First-principles data

formula & symmetry & case & method & remark & atomic volume [Å³/atom] & expt. \\
\hline
WRuIrRh & Pmmm, No. 47 & - & r2SCAN & - & 14 & - \\
Co5Ga & Cmmm, No. 65 & - & PBEsol & - & 11 & - \\
Mg4NbS4O & Cm, No. 8 & - & PBEsol & - & 16 & - \\
cobalt monoboride (CoB) & Pnma, No. 62 & (001) biaxial strain, ε = -1.6% & MACE-MPA-0 (machine-learned potential) & - & 8 & unstrained CoB (Pnma): volume 7.86 Å³/atom (diffraction) \\
LaCN2Br & P21/m, No. 11 & - & r2SCAN+rVV10 & - & 17 & - \\
TaNbC & Fmmm, No. 69 & - & r2SCAN+SOC & - & 13 & - \\
YPdSn & P-62m, No. 189 & - & vdW-DF-cx & - & 21 & - \\
HfNbCr4 & F-43m, No. 216 & (110) biaxial strain, ε = +3% & HSE06 & - & 14 & - \\
Sr2ScRuO6 & Fm-3m, No. 225 & - & mBEEF & not the ground state & 13 & - \\
NiAs-type TiSe & P63/mmc & +1% biaxial strain in the (11-20) plane & r2SCAN+rVV10 & - & 17 & unstrained TiSe (P63/mmc): volume 17.06 Å³/atom (diffraction) \\
La2LuSnN & P4/mmm, No. 123 & - & vdW-DF & - & 26 & - \\
SnGe3RuP4 & P1 & - & PET-MAD-S 1.6 (machine-learned potential) & - & 19 & - \\
CsLiSe & P4/nmm & - & rev-vdW-DF2 & - & 29 & - \\
Nb3MoS8 & R3m, No. 160 & - & HSE06+D3(BJ) & - & 18 & - \\
Ba2FeO3 & Immm & - & CHGNet 0.3.0 (machine-learned potential) & - & 18 & - \\
SiO2 & Ibam & -3.6% uniaxial strain along [100] & r2SCAN & - & 12 & unstrained SiO2 (P3221): volume 12.56 Å³/atom (diffraction) \\
Li2BaSe2 & P-3m1, No. 164 & - & r2SCAN & - & 26 & - \\
LiPN2 & I-42d, No. 122 & - & LDA & - & 9 & volume 9.31 Å³/atom (diffraction) \\
strontium zirconate (SrZrO3) & C2/m, No. 12 & - & r2SCAN+D3(BJ)-ATM & - & 15 & SrZrO3 (Pnma): volume 13.79 Å³/atom (diffraction) \\
Sr2FeO3 & Immm, No. 71 & - & LDA & - & 14 & - \\
silicon telluride (Si2Te3) & R-3m, No. 166 & - & rVV10 & - & 27 & - \\
ZrPtS2Se2 & Pm, No. 6 & - & optB86b-vdW & - & 22 & - \\
SrCa3N4H2 & P1, No. 1 & - & PET-OMat-S (machine-learned potential) & - & 16 & - \\
Ba2Zn3CdO6 & C2, No. 5 & - & MACE-MPA-0 (machine-learned potential) & - & 15 & - \\